With optB86b-vdW, we obtain for mercuric oxide (P63mc, No. 186) an atomic volume of 17.6 Å^3/atom. Measurements on HgO (Imm2) find a volume of 16.13 Å³/atom (diffraction).

Calculations on indium(I) tetrafluoroborate (F-43m, No. 216) with r2SCAN+rVV10 yield an atomic volume of 15.9 Å^3/atom. Experimentally, InBF4 (Pnma) has a volume of 16.09 Å³/atom (diffraction).